Ga3Sb2 in P-3m1; HSE06 hybrid DFT; density of states within about 0.2 eV of the Fermi level: 0.318 states/eV per atom
WRuIr2 in P4/mmm; vdW-DF-cx; density of states within about 0.2 eV of the Fermi level: 0.510 states/eV per atom; mean Fermi velocity: 5.441 10⁵ m/s
CeAgGe in P63mc; r2SCAN meta-GGA; energy of formation: -0.65 eV/atom
Ag2Ni2AsP in P4mm, on the lattice of Rh2Ni2AsP; HSE06 hybrid DFT; calculated band gap: 0.00 eV
ScZn2Al in P4/mmm, on the lattice of ScZn2Ga; HSE06 hybrid DFT; density of states within about 0.2 eV of the Fermi level: 0.504 states/eV per atom; mean Fermi velocity: 6.484 10⁵ m/s
TiNbMoZn in P4mm, -3% uniaxial strain along [001]; DFT-LDA; volume: 15.0 Å³/atom
L10 FePt in P4/mmm, at 6 GPa; r2SCAN meta-GGA; lattice constant a: 2.707 Å; lattice constant c: 3.701 Å; density: 15.36 g/cm³; mean distance to the nearest neighbour: 2.662 Å; shortest distance from Fe to its first shell of neighbours: 2.662 Å; longest distance from Fe to its first shell of neighbours: 2.707 Å; vs experimental value: FePt (P4/mmm) at ambient pressure: a = 2.722, c = 3.7 Å; FePt (tetraferroplatinum, tetragonal, P4/mmm) at ambient pressure: density 15.16 g/cm³
K4BeP2 in R-3m; r2SCAN meta-GGA; mean electronic relative permittivity: 3.979; long-wavelength refractive index (mean over directions): 1.995
orthorhombic Bi2S3, +2.4% shear strain between [010] and [100]; HSE06+D3; lowest optical phonon at the zone centre (negative if imaginary): 16.60 cm⁻¹
CuPd in P3m1; vdW-DF3-opt2; volume: 13.4 Å³/atom; vs experimental value: CuPd (Pm-3m): volume 13.34 Å³/atom (diffraction)
AgAuInBS4 in I-4; r2SCAN meta-GGA; hole mass (harmonic mean over directions): 0.759 m_e
GaSbSSe2 in P3m1; r2SCAN+D3(BJ); density: 5.420 g/cm³; mean distance to the nearest neighbour: 2.636 Å; lattice constant a: 3.808 Å; lattice constant c: 9.308 Å; mean distance from the Ga site to its 6 nearest neighbours: 2.606 Å
ordered Ga0.25Sc0.25In0.5N in Cmmm; WC; calculated band gap: 0.79 eV
orthorhombic CsPbBr3 in Pnma; r2SCAN meta-GGA; longest distance from Pb to its first shell of neighbours: 3.241 Å
ZrIrGe in P-62m; DFT (PBEsol) (remark: without LO-TO splitting); top optical phonon: 273 cm-1
HfSi in Fm-3m; DFT-LDA; energy of formation: -0.61 eV/atom; vs experimental value: HfSi (Pnma): formation enthalpy -142 kJ/mol, or -0.737 eV/atom (298 K)
AlBN2 in R3m, +2.25% shear strain between [1-100] and [0001]; GW (G0W0 from PBEsol); calculated band gap: 4.03 eV
K2CdBr2Cl2 in C2/m, -2.25% biaxial strain in the (001) plane; DFT (PBEsol); lowest optical phonon at the zone centre (negative if imaginary): 53.81 cm⁻¹
Sc2C in P-3m1, -0.5% biaxial strain in the (0001) plane; WC; volume: 17.4 Å³/atom
AgAlTe2 in P-4m2; PET-OMat-S (machine-learned potential); volume: 31.5 Å³/atom; vs experimental value: AgAlTe2 (I-42d): volume 29.31 Å³/atom (diffraction)
Sr2SnO2SeS in Cm; r2SCAN+D3(BJ)-ATM; mean electronic relative permittivity: 4.962; long-wavelength refractive index (mean over directions): 2.228
ordered Na2AgBr0.5Cl2.5 in Cmmm; DFT (PBEsol); volume: 21.8 Å³/atom
Nb3In in Cmmm; HSEsol+SOC; calculated band gap: 0.00 eV; vs experimental value: Nb3In (Pm-3n): band gap 0 eV (a metal, no gap)
Rb2MgZnF6 in Fm-3m; WC (remark: without LO-TO splitting); top optical phonon: 477 cm-1
ordered Cd0.8Hg0.2S0.2Se0.8 in R3m, +0.8% biaxial strain in the (0001) plane; DFT-LDA; volume: 26.6 Å³/atom
Al3Co2 in P-3m1; TM; density of states within about 0.2 eV of the Fermi level: 0.789 states/eV per atom
Ni3CuPt2 in C2/m; HSE06 hybrid DFT; calculated band gap: 0.00 eV
AgNaSn2Cl6 in R3; r2SCAN meta-GGA (remark: without LO-TO splitting); top optical phonon: 260 cm-1
SNF in P-421c; HSE06+D3(BJ); calculated smallest direct gap: 5.233 eV
ZrNi2P2 in I4/mmm, +0.5% biaxial strain in the (100) plane; MS-B86bl; density of states within about 0.2 eV of the Fermi level: 0.346 states/eV per atom; energy relative to the unstrained cell: 0.722 meV/atom; mean in-plane stress, positive in tension: 1.747 GPa
zircon-type ScVO4 in I41/amd; AM05; volume: 11.8 Å³/atom; vs experimental value: volume 11.72 Å³/atom (diffraction)
AlBAs2 in R3m; HSE06 hybrid DFT; calculated band gap: 1.32 eV